Calculated properties

Within r2SCAN, a neutral magnesium-on-zinc antisite defect (MgZn) (site 4 of 4) in Zn4Cd2MgTe7 [R3m] (calculated in a cell of 42 atoms) is found to have a calculated largest gap near E_F of 1.467 eV and a calculated ε(lowest unoccupied) − ε(highest occupied) of 1.467 eV.
Y2Se3 [C2/m] was studied in r2SCAN, where its calculated largest gap near E_F equals 1.643 eV and its calculated ε(lowest unoccupied) − ε(highest occupied) equals 1.643 eV.
A neutral germanium-on-tin antisite defect (GeSn) in SnGeBi2Te5 [R3m] (calculated in a cell of 36 atoms) was studied in rVV10, where its calculated largest gap near E_F equals 0.313 eV and its calculated ε(lowest unoccupied) − ε(highest occupied) equals 0.313 eV.
ordered Ga0.25Al0.75Sb [Pm] was studied in HLE17, where its calculated largest gap near E_F equals 0.835 eV and its calculated ε(lowest unoccupied) − ε(highest occupied) equals 0.835 eV.
ordered Sn0.5Ge0.5O2 [Cmmm] was studied in HSE06, where its calculated largest gap near E_F equals 2.999 eV and its calculated ε(lowest unoccupied) − ε(highest occupied) equals 2.999 eV.
S substituting for Br in Li2ClBr [P-4m2] (1 in 8) was studied in r2SCAN, where its calculated largest gap near E_F equals 4.763 eV and its calculated ε(lowest unoccupied) − ε(highest occupied) equals 0.000 eV.
Sulfur replacing nitrogen (S_N) (6-fold site) in VBa2N3 [Cmcm] (1 in every 18 substituted) was studied in r2SCAN (remark: doubtful: the moment doesn't fit the electron count, so bands are partly filled on this k-mesh), where its calculated largest gap near E_F equals 0.756 eV and its calculated ε(lowest unoccupied) − ε(highest occupied) equals 0.000 eV.
As measured, Sb2S2Se (alloy, Pnma) has a band gap of 1.42 eV (film, optical transmission). Arsenic replacing selenium (AsSe) in Sb2S2Se [R3m] (1 in every 7 substituted) was studied in rev-vdW-DF2, where its calculated largest gap near E_F equals 0.224 eV and its calculated ε(lowest unoccupied) − ε(highest occupied) equals 0.000 eV.
Within M06-SX, P substituting for S (site 3 of 5) in Mg3Cd3S5Te [Cm] (1 in 15) (remark: doubtful) is found to have a calculated largest gap near E_F of 1.733 eV and a total magnetic moment per cell of 1 Bohr magnetons.
Within PBEsol, iodine replacing sulfur (IS) (site 1 of 2) in a sheet of Pt3TeS4Se (1 in every 16 substituted) is found to have a calculated largest gap near E_F of 1.177 eV and a calculated ε(lowest unoccupied) − ε(highest occupied) of 0.000 eV.
Within r2SCAN, chromium replacing vanadium (Cr_V) in VCa2O3 [C2/m] (1 in every 8 substituted) is found to have a calculated largest gap near E_F of 1.088 eV and a calculated ε(lowest unoccupied) − ε(highest occupied) of 1.088 eV.
A neutral S interstitial in HgZnSTe [I212121] (32-atom cell) was studied in HISS, where its calculated largest gap near E_F equals 1.643 eV and its calculated ε(lowest unoccupied) − ε(highest occupied) equals 1.643 eV.
Tin replacing arsenic (SnAs) in ordered Cs1.5Li1.5As [R-3m] (1 in every 8 substituted) was studied in HSE06, where its calculated largest gap near E_F equals 0.697 eV, its calculated ε(lowest unoccupied) − ε(highest occupied) equals 0.257 eV, its total magnetic moment per cell equals 1 Bohr magnetons and its maximum spin magnetic moment on a single atom equals 0.286 Bohr magnetons.
Within PBEsol, Mg5CaP4 [P-3m1] is found to have a calculated largest gap near E_F of 1.135 eV and a calculated ε(lowest unoccupied) − ε(highest occupied) of 1.135 eV.
Within PBEsol+D3(BJ), Ga3Al3P2As4 [Pmm2] is found to have a calculated largest gap near E_F of 1.268 eV and a calculated ε(lowest unoccupied) − ε(highest occupied) of 1.268 eV.
Ba2CdS3 [Pnma] was studied in DD-RSH-CAM, where its calculated largest gap near E_F equals 3.782 eV and its calculated ε(lowest unoccupied) − ε(highest occupied) equals 3.782 eV.
Within PBEsol, BiScK2Te4 [P2/m] is found to have a calculated largest gap near E_F of 1.456 eV and a calculated ε(lowest unoccupied) − ε(highest occupied) of 1.456 eV.
A neutral Ge-on-Na antisite (site 1 of 2) in Na2CdGeO4 [I-4] (40-atom cell) was studied in PBEsol, where its calculated largest gap near E_F equals 1.304 eV and its calculated ε(lowest unoccupied) − ε(highest occupied) equals 0.000 eV.
Within SCAN0, germanium replacing bismuth (GeBi) in orthorhombic Bi2SiO5 [Cmc21] (1 in every 8 substituted) is found to have a calculated largest gap near E_F of 3.263 eV, a calculated ε(lowest unoccupied) − ε(highest occupied) of 3.263 eV, a total magnetic moment per cell of 1 Bohr magnetons and a maximum spin magnetic moment on a single atom of 0.359 Bohr magnetons.
A neutral cesium vacancy (VCs) (next to 2 H) in Cs4TeHI [I4mm] (calculated in a cell of 35 atoms) was studied in r2SCAN, where its calculated largest gap near E_F equals 2.585 eV and its calculated ε(lowest unoccupied) − ε(highest occupied) equals 0.000 eV.
Within r2SCAN+D4+SOC, boron replacing zinc (site 1 of 4) in Cd2Zn4SeTe5 [No. 1] (1 in 8) is found to have a calculated largest gap near E_F of 0.640 eV and a calculated ε(lowest unoccupied) − ε(highest occupied) of 0.000 eV.
LaBaNO [Pca21] was studied in r2SCAN+D4, where its calculated largest gap near E_F equals 1.335 eV and its calculated ε(lowest unoccupied) − ε(highest occupied) equals 1.335 eV.
A neutral tellurium vacancy (VTe) in HfTeSe4 [C2/m] (calculated in a cell of 36 atoms) was studied in HSE06+D3(BJ) (remark: doubtful: the cell, or its vacuum, may be too small for this result), where its calculated largest gap near E_F equals 1.054 eV and its calculated ε(lowest unoccupied) − ε(highest occupied) equals 1.054 eV.
A 2D sheet of MoTe2 was studied in LDA, where its calculated largest gap near E_F equals 1.040 eV and its calculated ε(lowest unoccupied) − ε(highest occupied) equals 1.040 eV.